First-principles data

Calculations on AsCrTi4 (space group P4/mcc, #124) with PBE yield a net magnetic moment of 0.00 μB per atom.
With PBEsol, we obtain for Mn2Te3Zn (space group P-3m1, #164) a net magnetic moment of 0.01 μB per atom.
Calculations on HfMoO8TiW (space group Pmmm, #47) with revPBE yield a net magnetic moment of 0.22 μB per atom.
With PBE+U, we obtain for CrGd2O7Sb (space group Imma, #74) a net magnetic moment of 1.54 μB per atom. In experiments on CrGd2O7Sb (alloy, Fd-3m), the saturation moment per atom is 1.527 μB (1.8 K, magnetisation isotherm).